ordered Ga0.5Al0.5N (space group P4/mmm), biaxially strained by +1.2% in the (001) plane by PBEsol on HSE06 bands with spin–orbit coupling => electron mobility at 300 K (mean over directions) 860.0 cm²/(V s), electron mobility at 300 K (in the strained plane, on average) 782.7 cm²/(V s), electron mobility at 300 K (normal to the strained plane) 1015 cm²/(V s), hole mobility at 300 K (mean over directions) 86.97 cm²/(V s), hole mobility at 300 K (in the strained plane, on average) 52.27 cm²/(V s), hole mobility at 300 K (normal to the strained plane) 156.4 cm²/(V s); vs lab value: Ga0.5Al0.5N (alloy, P63mc): electron mobility 74 cm²/(V s) (film, 4.4e+18 carriers per cm³, n-type, Si-In co-doped); Ga0.5Al0.5N (alloy, wurtzite, P63mc): hole mobility 2.7 cm²/(V s) (film, 2.2e+17 carriers per cm³, p-type, Mg-doped, on AlN/sapphire template)
indium monophosphide (InP), biaxially strained by -0.75% in the (111) plane by PBEsol on HSE06 bands with spin–orbit coupling => electron mobility at 300 K (mean over directions) 3664 cm²/(V s), electron mobility at 300 K (in the strained plane, on average) 3626 cm²/(V s), electron mobility at 300 K (normal to the strained plane) 3739 cm²/(V s), hole mobility at 300 K (mean over directions) 201.1 cm²/(V s), hole mobility at 300 K (in the strained plane, on average) 251.5 cm²/(V s), hole mobility at 300 K (normal to the strained plane) 100.5 cm²/(V s); vs lab value: InP (cubic, -43m, F-43m): electron mobility 4600 cm²/(V s) (300 K, undoped); unstrained InP (F-43m): hole mobility 150 cm²/(V s) (low-field)
ordered In0.5Ga0.5N (space group P3m1), biaxially strained by -2% in the (0001) plane by PBEsol on HSE06 bands with spin–orbit coupling => electron mobility at 300 K (mean over directions) 1571 cm²/(V s), electron mobility at 300 K (in the strained plane, on average) 1399 cm²/(V s), electron mobility at 300 K (normal to the strained plane) 1915 cm²/(V s), hole mobility at 300 K (mean over directions) 47.98 cm²/(V s), hole mobility at 300 K (in the strained plane, on average) 55.72 cm²/(V s), hole mobility at 300 K (normal to the strained plane) 32.50 cm²/(V s)
CaAlSiH (space group P3m1) by PBEsol on HSE06 bands with spin–orbit coupling (remark: doubtful) => electron mobility at 300 K (mean over directions) 159.0 cm²/(V s), electron mobility at 300 K (in the basal plane) 216.7 cm²/(V s), electron mobility at 300 K (along c) 43.63 cm²/(V s)
zinc-blende boron monophosphide (space group F-43m), under 10 GPa by PBEsol on HSE06 bands with spin–orbit coupling => electron mobility at 300 K (mean over directions) 1260 cm²/(V s), hole mobility at 300 K (mean over directions) 929.1 cm²/(V s); vs lab value: BP (F-43m) at ambient pressure: electron mobility 40 cm²/(V s) (300 K); BP (sphalerite, low-temperature, F-43m) at ambient pressure: hole mobility 70 cm²/(V s) (298 K)
ordered Sc0.5Al0.5N (space group P3m1), biaxially strained by -4.5% in the (0001) plane by PBEsol on HSE06 bands with spin–orbit coupling => electron mobility at 300 K (mean over directions) 44.28 cm²/(V s), electron mobility at 300 K (in the strained plane, on average) 64.66 cm²/(V s), electron mobility at 300 K (normal to the strained plane) 3.539 cm²/(V s), hole mobility at 300 K (mean over directions) 35.64 cm²/(V s), hole mobility at 300 K (in the strained plane, on average) 36.31 cm²/(V s), hole mobility at 300 K (normal to the strained plane) 34.31 cm²/(V s)
HfSiC2 (space group P3m1), -1.6% strain applied along the [1-100] axis by PBEsol on HSE06 bands with spin–orbit coupling (remark: doubtful) => electron mobility at 300 K (mean over directions) 556.2 cm²/(V s), electron mobility at 300 K (along the stress) 773.9 cm²/(V s), electron mobility at 300 K (across the stress, on average) 447.3 cm²/(V s)
B3 beryllium monosulfide by PBEsol on HSE06 bands with spin–orbit coupling => electron mobility at 300 K (mean over directions) 560.7 cm²/(V s), hole mobility at 300 K (mean over directions) 153.6 cm²/(V s)
GaBP2 (space group P3m1), +1% biaxial strain in the (0001) plane by PBEsol on HSE06 bands with spin–orbit coupling => electron mobility at 300 K (mean over directions) 364.4 cm²/(V s), electron mobility at 300 K (in the strained plane, on average) 374.0 cm²/(V s), electron mobility at 300 K (normal to the strained plane) 345.3 cm²/(V s), hole mobility at 300 K (mean over directions) 568.1 cm²/(V s), hole mobility at 300 K (in the strained plane, on average) 665.5 cm²/(V s), hole mobility at 300 K (normal to the strained plane) 373.4 cm²/(V s)
GaAl2N3 (space group P3m1), biaxially strained by -3% in the (0001) plane by PBEsol on HSE06 bands with spin–orbit coupling => electron mobility at 300 K (mean over directions) 416.0 cm²/(V s), electron mobility at 300 K (in the strained plane, on average) 379.8 cm²/(V s), electron mobility at 300 K (normal to the strained plane) 488.5 cm²/(V s), hole mobility at 300 K (mean over directions) 29.25 cm²/(V s), hole mobility at 300 K (in the strained plane, on average) 43.38 cm²/(V s), hole mobility at 300 K (normal to the strained plane) 0.969 cm²/(V s)
AlB2N2P (space group I-4m2), biaxially strained by -1.2% in the (001) plane by PBEsol on HSE06 bands with spin–orbit coupling => electron mobility at 300 K (mean over directions) 628.6 cm²/(V s), electron mobility at 300 K (in the strained plane, on average) 848.9 cm²/(V s), electron mobility at 300 K (normal to the strained plane) 187.9 cm²/(V s), hole mobility at 300 K (mean over directions) 195.6 cm²/(V s), hole mobility at 300 K (in the strained plane, on average) 251.8 cm²/(V s), hole mobility at 300 K (normal to the strained plane) 83.06 cm²/(V s)
NaCl-type calcium monosulfide by PBEsol on HSE06 bands with spin–orbit coupling => electron mobility at 300 K (mean over directions) 79.91 cm²/(V s), electron mobility at 300 K (along the stress) 79.91 cm²/(V s), electron mobility at 300 K (across the stress, on average) 79.91 cm²/(V s)
zinc-blende BeSe (space group F-43m) by PBEsol on HSE06 bands with spin–orbit coupling => electron mobility at 300 K (mean over directions) 547.6 cm²/(V s), hole mobility at 300 K (mean over directions) 273.9 cm²/(V s)
boron nitride (BN) (space group F-43m) by PBEsol on HSE06 bands with spin–orbit coupling => electron mobility at 300 K (mean over directions) 1147 cm²/(V s), hole mobility at 300 K (mean over directions) 345.6 cm²/(V s); vs lab value: electron mobility 200 cm²/(V s) (cubic, 300 K), hole mobility 500 cm²/(V s) (cubic, 5e+18 carriers per cm³, Hall mobility, p-type)
AlSb (space group F-43m), -1.5% uniaxial strain along [110] by PBEsol on HSE06 bands with spin–orbit coupling => electron mobility at 300 K (mean over directions) 385.4 cm²/(V s), electron mobility at 300 K (along the stress) 312.0 cm²/(V s), electron mobility at 300 K (across the stress, on average) 422.1 cm²/(V s), hole mobility at 300 K (mean over directions) 861.9 cm²/(V s), hole mobility at 300 K (along the stress) 1566 cm²/(V s), hole mobility at 300 K (across the stress, on average) 509.9 cm²/(V s); vs lab value: unstrained AlSb (ZnS type, F-43m): hole mobility 420 cm²/(V s); unstrained AlSb (cubic, F-43m): electron mobility 200 cm²/(V s) (300 K)
α-MgH2 (space group P42/mnm) by PBEsol on HSE06 bands with spin–orbit coupling => electron mobility at 300 K (mean over directions) 170.3 cm²/(V s), electron mobility at 300 K (in the basal plane) 162.6 cm²/(V s), electron mobility at 300 K (along c) 185.8 cm²/(V s)
ZnO (space group F-43m), +1.2% uniaxial strain along [110] by PBEsol on HSE06 bands with spin–orbit coupling => electron mobility at 300 K (mean over directions) 313.8 cm²/(V s), electron mobility at 300 K (along the stress) 321.5 cm²/(V s), electron mobility at 300 K (across the stress, on average) 309.9 cm²/(V s); vs lab value: unstrained ZnO (adamantine, P63mc): electron mobility 200 cm²/(V s) (300 K, Hall mobility)
ordered Sc0.5In0.5N (space group R3m) by PBEsol on HSE06 bands with spin–orbit coupling => electron mobility at 300 K (mean over directions) 761.9 cm²/(V s), electron mobility at 300 K (in the basal plane) 825.8 cm²/(V s), electron mobility at 300 K (along c) 634.2 cm²/(V s), hole mobility at 300 K (mean over directions) 25.81 cm²/(V s), hole mobility at 300 K (in the basal plane) 36.24 cm²/(V s), hole mobility at 300 K (along c) 4.948 cm²/(V s)
germanium carbide (GeC) (space group R-3m), biaxially strained by +2.4% in the (0001) plane by PBEsol on HSE06 bands with spin–orbit coupling => electron mobility at 300 K (mean over directions) 299.8 cm²/(V s), electron mobility at 300 K (in the strained plane, on average) 262.3 cm²/(V s), electron mobility at 300 K (normal to the strained plane) 374.8 cm²/(V s)
2H-carborundum (space group P63mc) by PBEsol on HSE06 bands with spin–orbit coupling => electron mobility at 300 K (mean over directions) 1573 cm²/(V s), electron mobility at 300 K (in the basal plane) 1294 cm²/(V s), electron mobility at 300 K (along c) 2129 cm²/(V s), electron mobility at 300 K (in the strained plane, on average) 1712 cm²/(V s), electron mobility at 300 K (normal to the strained plane) 1294 cm²/(V s), hole mobility at 300 K (mean over directions) 133.8 cm²/(V s); vs lab value: SiC (4H, P63mc): electron mobility 1000 cm²/(V s) (bulk mobility), electron mobility 1000 cm²/(V s) (in the basal plane, 298 K, low doping), electron mobility 1000 cm²/(V s) (along c, 298 K, light doping, 1e14 cm-3), hole mobility 115 cm²/(V s) (298 K, undoped)
ordered Mg0.5Zn0.5O (space group R3m), +1.5% strain applied along the [11-20] axis by PBEsol on HSE06 bands with spin–orbit coupling => electron mobility at 300 K (mean over directions) 203.8 cm²/(V s), electron mobility at 300 K (along the stress) 214.3 cm²/(V s), electron mobility at 300 K (across the stress, on average) 198.5 cm²/(V s)
gallium monophosphide (GaP) by PBEsol on HSE06 bands with spin–orbit coupling => electron mobility at 300 K (mean over directions) 277.9 cm²/(V s), electron mobility at 300 K (in the strained plane, on average) 277.9 cm²/(V s), electron mobility at 300 K (normal to the strained plane) 277.9 cm²/(V s), hole mobility at 300 K (mean over directions) 240.8 cm²/(V s), hole mobility at 300 K (in the strained plane, on average) 240.8 cm²/(V s), hole mobility at 300 K (normal to the strained plane) 240.8 cm²/(V s); vs lab value: electron mobility 250 cm²/(V s) (300 K, handbook's upper value for pure samples), hole mobility 135 cm²/(V s) (295 K, Hall mobility)
gallium monoarsenide (GaAs), biaxially strained by +1.2% in the (001) plane by PBEsol on HSE06 bands with spin–orbit coupling => electron mobility at 300 K (mean over directions) 9813 cm²/(V s), electron mobility at 300 K (in the strained plane, on average) 9632 cm²/(V s), electron mobility at 300 K (normal to the strained plane) 10180 cm²/(V s), hole mobility at 300 K (mean over directions) 674.4 cm²/(V s), hole mobility at 300 K (in the strained plane, on average) 516.1 cm²/(V s), hole mobility at 300 K (normal to the strained plane) 990.9 cm²/(V s); vs lab value: unstrained GaAs (F-43m): hole mobility 400 cm²/(V s) (low field); unstrained GaAs (ZnS type, F-43m): electron mobility 8500 cm²/(V s)
AlBP2 (space group P3m1), +1.5% strain applied along the [1-100] axis by PBEsol on HSE06 bands with spin–orbit coupling => electron mobility at 300 K (mean over directions) 661.9 cm²/(V s), electron mobility at 300 K (along the stress) 728.4 cm²/(V s), electron mobility at 300 K (across the stress, on average) 628.7 cm²/(V s), hole mobility at 300 K (mean over directions) 374.2 cm²/(V s), hole mobility at 300 K (along the stress) 217.0 cm²/(V s), hole mobility at 300 K (across the stress, on average) 452.9 cm²/(V s)